Computed values

PBE+D3(BJ) predicts that orthorhombic Au3AgO8 [Amm2] has a density of 8.457 g/cm^3, a mean distance to the closest neighbouring atom of 2.000 Å, an a-axis length of 10.64 Å, a cell parameter along the b axis of 3.086 Å, a length of lattice vector c of 9.887 Å and an average distance from the Au site to its 4 nearest neighbors of 2.028 Å.

LDA predicts that monoclinic ordered Zr0.5Ti0.5TaIr2Si2 [Pm] (biaxial ε_∥ = -3%, (001) plane) has an electronic density of states near the Fermi level (within about 0.4 eV) of 0.513 states/eV per atom.

LDA (VWN) gives hexagonal WAsBr [P-6m2] an electronic density of states near the Fermi level (within about 0.2 eV) of 0.772 states/eV per atom.

r2SCAN gives trigonal AlScBN3 [P3m1] a density of 3.384 g/cm^3, a mean distance to the closest neighbouring atom of 1.762 Å, an a-axis length of 3.053 Å, a length of lattice vector c of 7.585 Å and an average distance from the Sc site to its 4 nearest neighbors of 2.023 Å.

r2SCAN gives tetragonal ordered Si0.5Sn0.5 [I-4m2] a V/N of 21.6 Å³ per atom.

PBE gives a 2D sheet of ReTiS4 (biaxial in-plane strain ε = +1.5%) an electronic density of states near the Fermi level (within about 0.2 eV) of 0.274 states/eV per atom, an E_strain of 5.656 meV per atom and a mean normal membrane stress (tension positive) of 2.017 N/m.

PBE gives chalcopyrite SnZnP2 [I-42d] (remark: without LO-TO splitting) a top zone-centre optical mode of 338 cm⁻¹.

MACE-MPA-0 (machine-learned potential) predicts that B2NAs [P-6m2] (remark: doubtful: it includes the strain energy of another functional's geometry) has a heat of formation of 0.67 eV/atom.

mBJ gives monoclinic ZrSc2MgO6 [P21/c] a theoretical electronic band gap of 4.85 eV.

PBEsol gives tetragonal Ru2SrAs2 [I4/mmm] a lowest optical-branch frequency at the BZ center (negative for an imaginary mode) of 103.4 cm⁻¹.

PBE gives Ta2Co3Sb4 [P63/mmc] a V/N of 20.1 Å³ per atom.

As measured, K2SeBr6 (Fm-3m) has a bulk modulus of 16.7 GPa. PBEsol gives cubic K2SeBr6 [Fm-3m] a K_0 of 15 GPa.

Experimentally, Au (Fm-3m) has a bulk modulus of 165 GPa (typical value). PET-OMat-S (machine-learned potential) gives tetragonal Au [I4/mmm] (remark: doubtful: it relaxed to a cell whose proportions differ from the given one's by over 8%) a K_0 of 138 GPa.

PET-MAD-S 1.6 (machine-learned potential) gives orthorhombic GeTiO4 [Cmmm] a V/N of 9.9 Å³ per atom.

r2SCAN predicts that CoAgZn2 [P4/mmm] (-0.5% biaxial strain in the (001) plane) has an avg. Fermi velocity v_F of 5.048 10⁵ m/s.

PET-OMat-S (machine-learned potential) gives Ga2S2Te [I4/mmm] a heat of formation of 0.00 eV/atom.

RPBE gives rhombohedral TaLaP2I2 [R-3m] a V/N of 27.1 Å³ per atom.

r2SCAN gives In3GaO6 [R3] (remark: doubtful: it includes the strain energy of another functional's geometry) a heat of formation of -1.89 eV/atom.

In experiments on Fe3O4 (Fd-3m), the ordered moment is 4 μB (powder, for Fe, 298 K, A (tetrahedral) site, room temperature uncertain). r2SCAN gives cubic Fe3O4 an electronic density of states near the Fermi level (within about 0.4 eV) of 0.446 states/eV per atom, a spin polarization ratio near the Fermi energy of -74.52 % and a largest on-site spin moment of 3.805 μB.

SevenNet-l3i5 (machine-learned potential) predicts that cubic Pd3V [Pm-3m] (remark: not the ground state) has a lowest optical-branch frequency at the BZ center (negative for an imaginary mode) of 59.36 cm⁻¹.

PBEsol predicts that Sr2HfTiO6 [P4mm] (+4.5% biaxial strain in the (001) plane) has a strain perpendicular to the (001) plane of -2.525 %.

PBE predicts that orthorhombic TlGeI3 [Cmcm] has a heat of formation of -0.57 eV/atom.

PBEsol predicts that MnNiAsBr [P3m1] (at 12 GPa) has a theoretical electronic band gap of 0.00 eV.

In experiments on Al (Fm-3m), the C44 is 28.5 GPa (cubic, single crystal, 298 K), the Poisson's ratio is 0.33 (fcc), the longitudinal speed of sound is 6420 m/s (298 K, rolled), the transverse speed of sound is 3.04 km/s (polycrystal, 295 K) and the Debye temperature is 395 K (from electrical resistivity). WC predicts that cubic Al [Fm-3m] has an elastic stiffness coefficient c44 of 40.95 GPa, a Poisson's ratio ν_H in the Hill approximation of 0.303, a longitudinal sound speed in the polycrystalline material of 6.989 km/s, a speed of sound (shear waves, polycrystal) of 3.714 km/s and a θ_D^el of 489.2 K.